First-principles data

At the GGA-PBEsol level, CaMoO2S [P4/mmm, #123] shows a formation energy of -1.9 eV/atom.
At the WC level, a 2D form of Hf2TiS3Se3 (in-plane εxx = εyy = +2%) shows a calculated band gap of 0.5 eV.
At the GGA-PBEsol level, the zinc oxide ZnO shows a mean electron effective mass of 0.13 m_e. Measurements on it find an electron mass of 0.24 m_e (298 K).
At the GGA-PBE level, the yttrium scandium aluminum nitride YSc2Al3N6 [Cm, #8] (remark: doubtful: it includes the strain energy of another functional's geometry) shows a formation energy of -1.5 eV/atom.
According to HSE06@PBE, a 2D form of BiSbSe2Te (in-plane εxx = εyy = +2.25%) has an ionization energy of 6.0 eV.
According to GGA-PBE, the scandium germanide ScGe [Cmcm, #63] has a formation energy of -0.8 eV/atom.
According to LDA (VWN), a 2D form of CrBi2S2Te2 has a net magnetic moment of 0.6 μB/atom.
At the PBE+D3(BJ) level, Sn3Se4Te2 [P-3m1, #164] shows a density of states within about 0.2 eV of the Fermi level of 0.268 states/eV per atom.
According to GGA-PBEsol, the gallium aluminum arsenide Ga6AlAs7 [R3m, #160] (uniaxial strain ∥ [1-100]: -3%) has a hole mass (harmonic mean over directions) of 0.086 m_e, an energy relative to the unstrained cell of 7.411 meV/atom and a uniaxial stress, positive in tension of -3.371 GPa.
At the Tersoff (force field) level, Ge [P4_32_12, #96] (uniaxial strain ∥ [110]: -0.75%) shows an energy relative to the unstrained cell of 0.248 meV/atom and a uniaxial stress, positive in tension of -0.492 GPa.
At the revPBE level, B1 PbTe shows a volume of 37 Å³/atom. Experimentally, PbTe (Fm-3m) has a volume of 33.61 Å³/atom (298 K, diffraction).
At the GGA-PBEsol level, NbTi3O8 [C222] shows a net magnetic moment of 0.0 μB/atom.
According to GGA-PBEsol, a 2D form of copper tin oxide CuSnO2 (in-plane εxx = εyy = +1.6%) has a mean distance to the nearest neighbour of 2.021 Å, a height between the outermost atoms of 1.470 Å, a shortest distance from O to its first shell of neighbours of 1.946 Å and a longest distance from O to its first shell of neighbours of 1.946 Å.
At the PET-MAD-S 1.6 (machine-learned potential) level, the strontium lead fluoride SrPbF4 [P4/mmm, #123] shows a volume of 17 Å³/atom.
According to GFN1-xTB (tight binding), 4H-SiC [P63mc] (+0.5% biaxial strain in the (0001) plane) has a volume of 11 Å³/atom. Measurements on unstrained SiC (R3m) find a volume of 10.33 Å³/atom (diffraction).
At the r²SCAN+D3(BJ) level, the tantalum platinum sulfide TaPtS4 [P2/m, #10] shows a formation energy of -0.8 eV/atom.